Benchmark for Mn(IO3)2 (P21)

Curie-Weiss temperature. Calculations give -32 K with DFT-r2SCAN. Experiment gives -10.2 K (by magnetic susceptibility, on a powder).